Calculated properties

LDA run on monoclinic InGaAlN₃ (001) (space group P2₁), 14.6 Å thick film finished: theoretical band gap = 1.70 eV
HSE06@PBE run on trigonal HfSSe (space group P3m1), 2D sheet, 1 ML finished: theoretical band gap = 1.55 eV
LAK run on monoclinic BiSb₃Te₆ (space group Pm) finished: theoretical band gap = 0.00 eV; vs observed: BiSb3Te6 (alloy, R-3m): band gap 0.17 eV (FTIR absorption edge)
PBE run on rhombohedral NiAgAl₂ (112̄0) (space group R3m), 7.1 Å thick film finished: theoretical band gap = 0.00 eV
HSE06 run on cubic perovskite PbZrO₃ finished: theoretical band gap = 3.48 eV
PBEsol run on trigonal In₂GaAs₂Sb (112̄0) (space group P3m1), 4.3 Å thick film finished: theoretical band gap = 1.33 eV
PBE0@PBE run on beta-Ga₂O₃ (100), 12.1 Å thick film finished: theoretical band gap = 4.41 eV; vs observed: bulk Ga2O3 (β, C2/m): optical gap 4.7 eV (single crystal, (100) face, UV transmission)
HSE03 run on antifluorite Na₂S finished: theoretical band gap = 3.31 eV
r2SCAN run on 2H-MoTe₂ finished: theoretical band gap = 0.85 eV; vs observed: band gap 0.88 eV (2H, 300 K, infrared measurement at ambient conditions)
HSE06@PBE run on orthorhombic Ge₂SSe (space group Pmc2₁) finished: theoretical band gap = 1.49 eV; vs observed: Ge2SSe (alloy, Pnma): band gap 1.38 eV (polarised absorption and photoreflectance)
HSE06@PBE run on hexagonal GaS (space group P6₃mc) finished: theoretical band gap = 2.32 eV; vs observed: GaS (β): band gap 2.5 eV (indirect)
PBEsol run on orthorhombic CoWP (001) (space group Pnma), 13.4 Å thick film finished: theoretical band gap = 0.00 eV
HSE06 run on Sn₂Ge₂S₄TeSe₃, 2D sheet finished: theoretical band gap = 0.16 eV
PW91 run on monoclinic Sn₂GeSeTe₂ (space group P2₁/m) finished: theoretical band gap = 0.28 eV
HSEsol run on monoclinic CsCrP₂Te₇ (space group C2) finished: theoretical band gap = 0.78 eV
HSE06@PBE run on trigonal Ga₃AlN₄ (112̄0) (space group P3m1), 6.4 Å thick film finished: theoretical band gap = 3.16 eV; vs observed: Al0.25Ga0.75N (alloy): optical gap 4.2 eV (film, nanostructure, 10 K, approximate absorption edge, waveguide layer in GaN quantum dot heterostructure, photoluminescence excitation)
HSE06+D4 run on monoclinic Al₂PAs (010) (space group Cm), 4.0 Å thick film finished: theoretical band gap = 2.81 eV
PBE run on MgO (space group Fm-3m) finished: theoretical band gap = 4.69 eV; vs observed: band gap 7.8 eV (direct)
r2SCAN run on GaAl2N2As (space group I-4m2) finished: theoretical band gap = 0.00 eV
PBE0@PBE run on HfSiC2 (space group R3m) finished: theoretical band gap = 2.73 eV
HSE06@PBE run on trigonal HfSn₃Se₈ (space group P3̄m1), 2D sheet, 1 ML finished: theoretical band gap = 0.90 eV
rVV10 run on rhombohedral GeBiSbTe₄ (space group R3m), 2D sheet, 2L finished: theoretical band gap = 0.47 eV; vs observed: bulk GeBiSbTe4 (trigonal, R-3m): band gap 0.2 eV
r²SCAN+rVV10 run on hexagonal WSeTe (space group P6₃mc), 2D sheet, 4L finished: theoretical band gap = 0.00 eV
PBEsol run on AgCl, (110)-oriented slab, thickness of about 10 Å, with substitution of the outermost Ag by Au finished: theoretical band gap = 0.00 eV